sodalite-type ZnO / r2SCANh / computed smallest direct gap 2.25 eV / calculated density 4.69 g/cm³ [measured: ZnO (P63mc): band gap = 3.2 eV (300 K); ZnO (hexagonal, P63mc): density = 5.66 g/cm³]
Ge2SeS in Pmn21 / HSE / computed smallest direct gap 1.61 eV [measured: Ge2SeS (alloy, Pnma): smallest direct gap = 1.38 eV (polarised absorption and photoreflectance)]
Cs2BiInI6 in I4/m / HSE / computed smallest direct gap 0.96 eV
defect chalcopyrite HgGa2S4 in I-4 / r2SCANh / computed smallest direct gap 2.67 eV / calculated density 4.88 g/cm³ / decomposition energy ΔEd (compound minus competing phases) -30 meV atom⁻¹ [measured: smallest direct gap = 2.84 eV, density = 4.95 g/cm³ (direct experimental density, not x-ray)]